Simulation summary

1. RbScO2 in P63/mmc, -2% uniaxial strain along [1-100]: CAM-B3LYP calculated smallest direct gap 8.720 eV, energy relative to the unstrained cell 3.923 meV/atom, uniaxial stress, positive in tension -4.307 GPa
2. InCu2TlCl6 in R-3, no. 148: GW (G0W0 from HSE06) calculated smallest direct gap 3.525 eV
3. Al2GaInP4 in Amm2, no. 38, biaxially strained by +1% in the (001) plane, cell otherwise fixed: TASK calculated smallest direct gap 2.267 eV
4. KLaF4 in P4/mmm, on the lattice of RbLaF4: HSE06 calculated smallest direct gap 8.904 eV
5. rhombohedral potassium niobium oxide, -2% (11-20) biaxial strain: HSE12s calculated smallest direct gap 4.517 eV
6. InAlO2 in Cm: HSE06 calculated smallest direct gap 1.188 eV
7. GeSi2 in P-3m1, no. 164, biaxially strained by +1% in the (0001) plane, cell otherwise fixed: GW (G0W0 from HSE06) calculated smallest direct gap 1.943 eV
8. ScLaLi2Te4 in P2/m, no. 10, in the unit cell of Li2LaYTe4: r2SCAN calculated smallest direct gap 1.294 eV
9. AgScSrTe3 in Cmcm, no. 63: BLYP calculated smallest direct gap 0.719 eV
10. ordered Ga0.25Al0.75N in P3m1, no. 156, 10 GPa: HSEsol calculated smallest direct gap 5.034 eV [experiment: Ga0.25Al0.75N (alloy, wurtzite, P63mc): band gap 5.25 eV (film, 300 K, deep-UV photoluminescence)]
11. K2SF6 in Fm-3m, no. 225: HLE17 calculated smallest direct gap 4.365 eV
12. Ga2Cu2Se3S in C2, no. 5, 4 GPa: B1WC calculated smallest direct gap 1.746 eV [experiment: CuGaS0.5Se1.5 (alloy, I-42d) at ambient pressure: optical gap 1.67 eV (absorption)]